D024 ThPd3: theory against experiment

### Lattice constant a
| source | value | notes |
|---|---|---|
| r2SCAN meta-GGA | 5.877 Å | calculated |
| measured | 5.858 Å | D0_24 (TiNi3 type), X-ray powder diffraction |

### Formation energy
| source | value | notes |
|---|---|---|
| MACE-MPA-0 (machine-learned potential) | -0.949 eV/atom | calculated |
| DFT (PBEsol) | -0.939 eV/atom | calculated |
| r2SCAN meta-GGA | -0.948 eV/atom | calculated |
| measured | -344 kJ/mol, or -0.892 eV per atom | formation enthalpy, give or take 0.033, by high-temperature direct synthesis calorimetry |
| measured | -344.4 kJ/mol, or -0.8924 eV/atom | formation enthalpy, high-temperature direct synthesis calorimetry |

### Lattice constant c
| source | value | notes |
|---|---|---|
| r2SCAN meta-GGA | 9.898 Å | calculated |
| measured | 9.826 Å | D0_24 (TiNi3 type), annealed powder, X-ray powder diffraction |
| measured | 9.814 Å | D0_24 (TiNi3 type), X-ray powder diffraction |